DFT results

Calculations on HfPdAl in F-43m with PBEsol yield a crystallographic density D_x of 8.948 g cm⁻³, a mean nearest-neighbour (NN) spacing of 2.659 Å, a unit cell dimension a of 6.140 Å and an average of the 8 shortest interatomic distances from the Pd site of 2.659 Å.
With rev-vdW-DF2, we obtain for C₂Sn₃ in Imm2 a crystallographic density D_x of 6.631 g cm⁻³, a mean nearest-neighbour (NN) spacing of 2.306 Å, a unit cell dimension a of 3.081 Å, a unit cell dimension b of 3.097 Å, a unit-cell parameter c of 39.92 Å and an average distance from the Sn site to its first coordination shell of 2.622 Å.
With PBEsol, we obtain for Ta3CN2 in P63/mmc a crystallographic density D_x of 14.78 g cm⁻³, a mean nearest-neighbour (NN) spacing of 2.226 Å, a unit cell dimension a of 2.951 Å and a unit-cell parameter c of 17.37 Å.
With PBEsol, we obtain for bismuth oxytelluride in I4/mmm a crystallographic density D_x of 9.651 g cm⁻³, a mean nearest-neighbour (NN) spacing of 2.549 Å, a unit cell dimension a of 3.969 Å, a unit-cell parameter c of 12.62 Å and an average of the 20 shortest interatomic distances from the Te site of 3.645 Å. When Bi2O2Te (I4/mmm) is measured, a = 3.98, c = 12.7 Å (tetragonal layered).
With PBEsol, we obtain for cubic Laves phase Al₂Ca a crystallographic density D_x of 2.490 g cm⁻³, a mean nearest-neighbour (NN) spacing of 2.971 Å, a unit cell dimension a of 7.946 Å and an average of the 16 shortest interatomic distances from the Ca site of 3.331 Å. Experimentally, it has a density of 2.405 g/cm³ (X-ray density) and a = 8.04 Å (C15 (Cu2Mg type), diffraction).
With PBEsol, we obtain for FeNi in R-3m a crystallographic density D_x of 8.855 g cm⁻³, a mean nearest-neighbour (NN) spacing of 2.469 Å, a unit cell dimension a of 2.469 Å, a unit-cell parameter c of 12.21 Å and a minimum nearest-neighbour distance for Ni of 2.469 Å. As measured, FeNi (tetrataenite, P4/mmm) has a density of 8.275 g/cm³ (calculated from cell).
With r²SCAN, we obtain for CaCdMg₂Te₄ in Cm a crystallographic density D_x of 4.027 g cm⁻³, a mean nearest-neighbour (NN) spacing of 2.835 Å, a unit cell dimension a of 17.36 Å, a unit cell dimension b of 4.684 Å, a unit-cell parameter c of 8.127 Å and a conventional unit cell angle β of 117.4 deg.
Calculations on TlBiTeSe in C2/m with PBE yield a crystallographic density D_x of 7.733 g cm⁻³, a mean nearest-neighbour (NN) spacing of 3.115 Å, a unit cell dimension a of 15.86 Å, a unit cell dimension b of 4.442 Å, a unit-cell parameter c of 7.649 Å and a conventional unit cell angle β of 98.85 deg.